Calculations on Sr8Ir4CoCu3 (space group R3m) with PBEsol yield a magnetization M of 0.1 μB/atom.
As measured, HfFe2 (Fd-3m) has a saturation moment per atom of 1.12 μB (4.2 K, saturation magnetization). Calculations on HfFe2 (space group Fd-3m) (moments at tetrahedral angles) with LDA yield a magnetization M of 0.0 μB/atom.
With LDA, we obtain for FeCo2Pt5Ni2 (space group P2/m) a magnetization M of 1.0 μB/atom.
Calculations on Co3CuInSb (space group P3m1) with PBEsol+SOC yield a magnetization M of 0.2 μB/atom.
With PBEsol+SOC, we obtain for Ca2OsBiO6 (space group R-3) a magnetization M of 0.2 μB/atom.
Calculations on Re4Fe2PtPd3 (space group P4mm) (on the lattice of Re4Fe2PtNi3) with HSE06 yield a magnetization M of 0.4 μB/atom.
With MS-PBEl, we obtain for Ta3Nb2CrC6 (space group P3m1) (uniaxial strain ∥ [1-100]: -3%) a magnetization M of 0.2 μB/atom.
Calculations on Ru2CoNi2Al3 (space group R3m) (uniaxial strain ∥ [1-100]: +2%) with HSEsol (remark: doubtful: the cells may be in different spin or electronic states, so their differences needn't come from the stated change) yield a magnetization M of 0.4 μB/atom.